PtCrO₂ in R3̄m; PBEsol (remark: not the ground state); density: 10.54 g cm⁻³; mean nearest-neighbor separation: 1.968 angstrom; lattice parameter a: 2.902 angstrom; length of lattice vector c: 18.09 angstrom; mean distance d_avg of the 6 nearest atoms from the Cr site: 1.956 angstrom
ordered Sn₀.₅Si₀.₅O₂ in C2, +3% uniaxial strain along [001]; PBEsol (remark: doubtful); hole effective mass mh* harmonically averaged over directions: 5.779 mₑ
MgCuAl₄O₈ in F4̄3m; PBE (remark: doubtful: it includes the strain energy of another functional's geometry); E_f: -2.6 eV/atom
hexagonal nickel(II) sulfide, +2% biaxial strain in the (0001) plane; MACE-MPA-0 (machine-learned potential); softest optical mode frequency at q = 0 (negative if unstable): 44.41 1/cm
BiInSb₄Te₉, two-dimensional structure, +0.8% biaxial strain in its plane; PBE (remark: doubtful); electron affinity χ: 4.3 eV
ZrNbO₄ in P4̄m2; LDA; density of states within about 0.2 eV of the Fermi energy: 0.637 states/eV per atom
InAl₂P₂As in P3m1; PBE; effective mass of electrons: 0.36 mₑ
TmCr₄Sb₂ in P4₂nm; PBE; mean atomic volume: 17 A^3/atom
AlIn₂N₃ in Cmcm; GLLB-SC; effective mass of electrons: 0.15 mₑ
Cd₅Ga₃ in Pmmm, +1% biaxial strain in the (010) plane; PET-MAD-S 1.6 (machine-learned potential); ΔE vs. the undeformed cell: 0.767 meV/atom; average in-plane stress (σxx + σyy)/2 (tensile > 0): 0.590 GPa
Zr₄HfC₂N₃ in I4/mmm; r2SCAN; E_f: -1.7 eV/atom
HfSi₃C₂Ge₂ in P3m1; PET-MAD-S 1.6 (machine-learned potential); bulk elastic modulus: 139 GPa
wurtzite magnesium oxide in P6₃mc; GW (G0W0 from LDA); theoretical Eg: 6.1 eV; vs expt.: MgO (magnesia, Fm-3m): band gap = 7.8 eV
MgScTe₂I in I4̄m2; PBE; theoretical min. direct gap: 0.945 eV
H₂ZrTeO₆ in R3̄, at 16 GPa; GW (G0W0 from PBE); theoretical min. direct gap: 5.589 eV
CaMgF₄ in Cmc2₁; PBE0@PBE; theoretical Eg: 9.6 eV
PtIrSi₂ in Pmn2₁, -1% biaxial strain in the (001) plane; LDA; density of states within about 0.2 eV of the Fermi energy: 0.130 states/eV per atom; ΔE vs. the undeformed cell: 3.701 meV/atom; average in-plane stress (σxx + σyy)/2 (tensile > 0): -4.134 GPa
Cd₆S₅Se in P3m1; PBEsol; E_f: -0.6 eV/atom
Mg₅CdO₆ in C2/m, +0.75% biaxial strain in the (001) plane; PET-MAD-S 1.6 (machine-learned potential); ΔE vs. the undeformed cell: 1.250 meV/atom; average in-plane stress (σxx + σyy)/2 (tensile > 0): 2.598 GPa
ordered Ga₀.₇₅Al₀.₂₅P in P3m1, -2% uniaxial strain along [0001]; GW (G0W0 from PBEsol); theoretical min. direct gap: 2.122 eV
Zr₂AlC MAX phase in P6₃/mmc; PBE (remark: doubtful: it includes the strain energy of another functional's geometry); E_f: -0.7 eV/atom
In in Pm-3m; PBE; lattice parameter a: 3.064 angstrom; density: 6.628 g cm⁻³; mean nearest-neighbor separation: 3.064 angstrom; vs expt.: In (face-centred tetragonal, I4/mmm): density = 7.29 g/cm³ (293 K, X-ray diffraction)
NaScZr₂O₆ in P4/mmm; MACE-MPA-0 (machine-learned potential) (remark: without LO-TO splitting); ω_max(Γ): 826 1/cm
corundum-type indium oxide in R3̄c, -2.4% biaxial strain in the (0001) plane; PBEsol (remark: without LO-TO splitting); ω_max(Γ): 617 1/cm; vs expt.: unstrained In2O3 (R-3c): highest zone-centre phonon = 590.3 cm⁻¹ (powder, room-temperature Raman scattering)
Li₂AgSn in F4̄3m; PET-OMat-S (machine-learned potential); mean atomic volume: 18 A^3/atom; vs expt.: volume = 17.58 Å³/atom (diffraction)
Hf₃SSe₅ in R3, +0.5% biaxial strain in the (0001) plane; r2SCAN+D3(BJ); effective mass of electrons: 0.53 mₑ
ordered ZnS₀.₂Se₀.₄Te₀.₄ in R3m, +2.4% uniaxial strain along [11-20]; PBE+D3(BJ) (remark: doubtful: the gap is so narrow that the bands may be inverted); effective mass of electrons: 0.08 mₑ
Fe₂Pt₂PdNi in Cm, +2.4% uniaxial strain along [100]; LDA; mean atomic volume: 13 A^3/atom
CrTiHfN₃ in P3m1, +2.4% uniaxial strain along [0001]; PBEsol; average strain perpendicular to the loading direction: -0.607 %
In₃AlGa₂P₆ in P31m, +2% biaxial strain in the (0001) plane, other dimensions held; PBE+D4; effective mass of electrons: 0.12 mₑ
delta-AuSn in P63/mmc, -3% biaxial strain in the (11-20) plane; PBE (remark: doubtful); average electron speed at the Fermi level: 10.86 10⁵ m/s
In₄Bi₃Sb in P4̄3m; r2SCAN+D3(BJ)-ATM; polycrystalline P-wave velocity: 3.036 km s⁻¹; polycrystalline transverse sound velocity: 1.590 km s⁻¹; θD from elastic constants: 158.6 K